Calculated properties

compound; space group; system; method; remark; result; expt.
Hf3Si2; P4/mbm; -3% biaxial strain in the (110) plane; OFR2; -; calculated band gap 0.00 eV; -
O3-NaScO2; -; -; PET-OMAD-S (machine-learned potential); -; bulk modulus 105 GPa; -
NaAg3HfS4; P-43m, No. 215; strained +1.12% in shear between [001] and [110]; optB88-vdW; -; "energy relative to the unstrained cell -0.528 meV/atom; shear stress 0.085 GPa"; -
GaAl2Bi3; Imm2, No. 44; in the unit cell of GaAl2Sb3; evGW@r²SCAN; -; calculated smallest direct gap 0.458 eV; -
BaGa3Al; I4mm, No. 107; -; r2SCAN; without LO-TO splitting; top optical phonon 275 cm⁻¹; -
Hg3S2Te; P63mc; -; r2SCAN; -; volume 29.0 Å³ per atom; -
ordered Mg0.75Hg0.25O; Pmmm, No. 47; -; PET-OMAD-S (machine-learned potential); -; "shear modulus (Hill average) 63.76 GPa; Young's modulus (Hill average) 167.0 GPa; Poisson's ratio (Hill average) 0.309; longitudinal speed of sound in a polycrystal 5.972 km/s; transverse speed of sound in a polycrystal 3.137 km/s; elastic Debye temperature 472.3 K"; -
calcite-type GaBO3; -; +1.6% [0001] uniaxial strain; LDA; -; volume 8.6 Å³ per atom; unstrained GaBO3 (R-3c): volume 8.53 Å³/atom (100 K, diffraction)
Mg2Hg5Te7; R3m, No. 160; -; PET-OMat-S (machine-learned potential); -; lowest optical phonon at the zone centre (negative if imaginary) 14.40 cm⁻¹; -
ZnScSe2; P4/mmm, No. 123; -; PET-OMat-S (machine-learned potential); -; bulk modulus 67 GPa; -
RuRh2Pt; I-4m2, No. 119; +1% [001] uniaxial strain; PET-OMat-S (machine-learned potential); -; "energy relative to the unstrained cell 1.226 meV/atom; uniaxial stress, positive in tension 2.718 GPa"; -
HfZrNbN3; P6_3mc, No. 186; -; PBEsol; without LO-TO splitting; top optical phonon 664 cm⁻¹; -